Simulation summary

| Compound | Space group | Case | Method | Remark | Result | lab value |
|---|---|---|---|---|---|---|
| CaIrO3-type magnesium metasilicate | - | - | HSE | doubtful | hole mass (harmonic mean over directions) 1.083 m_e | - |
| FeGeRh2 | Fm-3m | - | EV93 | - | calculated band gap 0.0 eV | - |
| Mn5V4 | I4/mmm | +1.5% [001]/[100] shear strain | GGA-PBEsol | - | density of states within about 0.2 eV of the Fermi level 0.973 states/eV per atom; energy relative to the unstrained cell 0.731 meV/atom; shear stress 1.368 GPa | - |
| Sr2SnO4 | P42/ncm | +2.4% biaxial strain in the (001) plane | r²SCAN | - | strain normal to the (001) plane -1.912 % | - |
| HfZr2VN4 | C2 | - | PBEsol+DMFT | - | largest lasting moment of a d shell in the paramagnet 2.019 μB; largest instantaneous moment of a d shell 2.457 μB | - |
| Co3Pd | Imm2 | - | MACE-MPA-0 (machine-learned potential) | without LO-TO splitting | top optical phonon 246 cm⁻¹ | - |
| Ag2Cs2NiPdSe4 | Pmm2 | - | CAM-B3LYP | - | calculated smallest direct gap 2.856 eV | - |
| Au2Zr | Cmmm | - | GGA-PBEsol | - | energy of formation -0.6 eV per atom | - |
| C12H10Cl2ZnN2O4 | P-1 | - | r²SCAN | doubtful | hole mass (harmonic mean over directions) 1.528 m_e | - |
| MoS4Se2Ta2 | P3m1 | - | r2SCAN+D3(BJ) | - | density of states within about 0.2 eV of the Fermi level 0.573 states/eV per atom | - |
| NbMn2Ga | Fm-3m | no spin | AM05 | doubtful: it includes the strain energy of another functional's geometry | energy relative to the ferromagnetic start 98.19 meV per Mn atom | - |
| Be2Se2TeZn | I-4m2 | - | SevenNet-0 (machine-learned potential) | without LO-TO splitting | top optical phonon 515 cm⁻¹ | - |
| AgAlCdTe3 | Cm | - | HSE | - | shortest distance from Cd to its first shell of neighbours 2.810 Å; longest distance from Cd to its first shell of neighbours 2.881 Å | - |
| Pt3V2Zn | P4/mmm | - | SOGGA11 | - | energy of formation -0.6 eV per atom | - |
| BeCdHgTe3 | Cm | - | GGA-PBEsol | - | lowest optical phonon at the zone centre (negative if imaginary) 29.67 cm⁻¹ | - |
| H2SSr2 | P-3m1 | - | SG4 | - | mean electron mass 0.58 electron masses | - |
| UAg2Ge2 | I4/mmm | - | GGA-PBEsol | - | volume 19 Å³ per atom | - |
| Pt2SSe5Zr | Cm | - | HSE06+D3 | - | volume 22 Å³ per atom | - |
| AgBaCuSe2 | Cmme | - | r2SCAN+D3(BJ) | - | hole mass (harmonic mean over directions) 0.569 m_e | - |
| bcc argon | Im-3m | under 2 GPa pressure | HISS | - | calculated band gap 11.5 eV | Ar (Fm-3m) at ambient pressure: band gap 14.2 eV (exciton series limit in absorption and reflection) |
| Al3CuPt | I4mm | - | r²SCAN | - | density 7.893 g/cm³; mean distance to the nearest neighbour 2.599 Å; lattice constant a 3.261 Å; lattice constant c 13.43 Å; mean distance from the Pt site to its 14 nearest neighbours 2.851 Å | - |
| GeGaBiSe | P3m1 | - | r2SCAN+D3(BJ) | - | mean electron mass 0.51 electron masses | - |
| Hf3PdSb2Zr3 | P-62m | - | LDA | - | density of states within about 0.2 eV of the Fermi level 0.674 states/eV per atom | - |
| β-zirconium monosilicide | Cmcm | -2% uniaxial strain parallel to [001] | HSE | - | calculated band gap 0.0 eV | unstrained ZrSi (B27, Pnma): band gap 0 eV (metallic, no gap) |
| Zr6CN4O | C2 | -3% biaxial strain in the (001) plane | r²SCAN | - | longest distance from C to its first shell of neighbours 2.256 Å; strain normal to the (001) plane 2.387 % | - |
| Ca2MgNi4Sn3 | P-4m2 | - | r²SCAN | - | volume 19 Å³ per atom | - |
| ordered SnS0.2Se0.6Te0.2 | I4mm | using the Pb5SSe3Te cell parameters | LAK | - | calculated band gap 0.4 eV | - |
| stannite-type CdCu2GeTe4 | - | +1% uniaxial strain parallel to [001] | B1WC | - | calculated smallest direct gap 0.645 eV | - |
| S3SnSr | Pm-3m | - | GGA-PBEsol | - | Poisson's ratio (Hill average) 0.301; longitudinal speed of sound in a polycrystal 4.949 km/s; transverse speed of sound in a polycrystal 2.639 km/s; elastic Debye temperature 301.6 K | - |
| MoP2 | C2/m | -2.4% uniaxial strain along [001] | LDA | - | volume 14 Å³ per atom | - |
| MnO6Sc2Zr | R3 | - | PET-OMat-S (machine-learned potential) | - | volume 12 Å³ per atom | - |
| Ag7Cu | Fm-3m | - | EAM (force field) | - | shear modulus (Hill average) 30.20 GPa; Young's modulus (Hill average) 82.73 GPa; elastic constant C11 126.8 GPa; elastic constant C12 95.17 GPa; elastic constant C44 46.54 GPa; Poisson's ratio (Hill average) 0.370 | - |